Crystal; Symmetry; Case; Functional; Ionization energy [eV]; experiment
indium monoarsenide; -; (110) film, about 9 Å thick, with N for the outermost As; PBE+D4; 4.78; -
tantalum(V) oxide(010) surface; Pmmn, #59; 19.5 Å film; GGA-PBEsol; 5.64; -
CdI2-type platinic oxide; -; sheet, 4 layers; r2SCAN+D3(BJ); 7.25; -
orthorhombic germanium(II) sulfide; -; sheet, 2 layers; r2SCAN+rVV10; 5.14; GeS (orthorhombic layered, Pnma): ionisation energy = 5.74 eV (XPS)